DFT results

Hg2STe [P4/mmm], on the lattice of Eu2STe
functional: PBE
remark: without LO-TO splitting
highest optical phonon frequency at Γ: 104 cm⁻¹

ordered In0.75Ga0.25Sb0.5P0.5 [Cmm2, no. 35], at 4 GPa
functional: PBEsol
remark: without LO-TO splitting
highest optical phonon frequency at Γ: 323 cm⁻¹

WS2 [P63/mmc]
functional: PET-OMat-S+D3(BJ) (machine-learned potential)
remark: without LO-TO splitting
highest optical phonon frequency at Γ: 436 cm⁻¹
expt.: highest zone-centre phonon 438 cm⁻¹ (at 300 K, by infrared reflectance, on a pressed pellet)

CsCl-type AlPd, +1.6% uniaxial strain along [110], other dimensions held
functional: PET-OMAD-S (machine-learned potential)
remark: without LO-TO splitting
highest optical phonon frequency at Γ: 238 cm⁻¹

anatase TiO2 [I41/amd, no. 141], -1.2% uniaxial strain along [001]
functional: rev-vdW-DF2
remark: doubtful: the differences between the cells may be largely numerical noise or rounding; without LO-TO splitting
highest optical phonon frequency at Γ: 631 cm⁻¹
expt.: unstrained TiO2 (anatase, I41/amd): highest zone-centre phonon 639 cm⁻¹ (powder, Raman)

ordered W0.5Mo0.5Se2 [P-6m2, no. 187], +2.25% biaxial strain in the (0001) plane
functional: PET-OMAD-S+D3(BJ) (machine-learned potential)
remark: without LO-TO splitting
highest optical phonon frequency at Γ: 348 cm⁻¹

3R-CaSi2, +2.4% biaxial strain in the (0001) plane
functional: r2SCAN
remark: without LO-TO splitting
highest optical phonon frequency at Γ: 394 cm⁻¹
expt.: unstrained CaSi2 (layered Zintl phase, R-3m): highest zone-centre phonon 415 cm⁻¹ (powder, Raman spectroscopy)

AuB3P3 [Pm]
functional: PET-OMAD-S (machine-learned potential)
remark: without LO-TO splitting
highest optical phonon frequency at Γ: 991 cm⁻¹

W2Mo [Fmmm, no. 69]
functional: PET-MAD-S 1.6 (machine-learned potential)
remark: without LO-TO splitting
highest optical phonon frequency at Γ: 200 cm⁻¹

GeSi5N8 [Pm], -3.6% biaxial strain in the (100) plane, other dimensions held
functional: r2SCAN
remark: without LO-TO splitting
highest optical phonon frequency at Γ: 1157 cm⁻¹

ordered Mg0.5Zn0.5 [Pm-3m, no. 221], at 7.5 GPa
functional: PBEsol
remark: without LO-TO splitting
highest optical phonon frequency at Γ: 253 cm⁻¹

InSe, 2D slab
functional: SevenNet-l3i5 (machine-learned potential)
remark: without LO-TO splitting
highest optical phonon frequency at Γ: 204 cm⁻¹

wurtzite GaAs
functional: GFN1-xTB (tight binding)
remark: without LO-TO splitting
highest optical phonon frequency at Γ: 216 cm⁻¹
expt.: GaAs (P63mc): highest zone-centre phonon 267 cm⁻¹ (nanostructure, Raman scattering at room temperature)

PtGe [F-43m, no. 216], on the lattice of SnGe
functional: PBEsol
remark: without LO-TO splitting
highest optical phonon frequency at Γ: 121 cm⁻¹

CoSe [P63/mmc], at 1.5 GPa
functional: PBEsol
remark: without LO-TO splitting
highest optical phonon frequency at Γ: 260 cm⁻¹

TiSnS4 [P2/m, no. 10]
functional: rVV10
remark: without LO-TO splitting
highest optical phonon frequency at Γ: 329 cm⁻¹

La5Pb3Br [P63/mcm, no. 193]
functional: PBEsol
remark: without LO-TO splitting
highest optical phonon frequency at Γ: 168 cm⁻¹

TiAu2 [I4/mmm, no. 139]
functional: r2SCAN
remark: without LO-TO splitting
highest optical phonon frequency at Γ: 222 cm⁻¹

Ca2SO [P4/mmm]
functional: PBEsol
remark: without LO-TO splitting
highest optical phonon frequency at Γ: 366 cm⁻¹

YScInN3 [P3m1, no. 156]
functional: SevenNet-l3i5 (machine-learned potential)
remark: without LO-TO splitting
highest optical phonon frequency at Γ: 591 cm⁻¹

Ni4TiSnO8 [F-43m]
functional: PBEsol
remark: not the ground state; without LO-TO splitting
highest optical phonon frequency at Γ: 673 cm⁻¹

hexagonal BaCl2, -3% uniaxial strain along [0001]
functional: PBEsol
remark: without LO-TO splitting
highest optical phonon frequency at Γ: 220 cm⁻¹

ordered W0.5Mo0.5N [Pmm2, no. 25]
functional: PBEsol
remark: without LO-TO splitting
highest optical phonon frequency at Γ: 583 cm⁻¹

Ga2NP [P3m1, no. 156]
functional: MACE-MPA-0 (machine-learned potential)
remark: without LO-TO splitting
highest optical phonon frequency at Γ: 383 cm⁻¹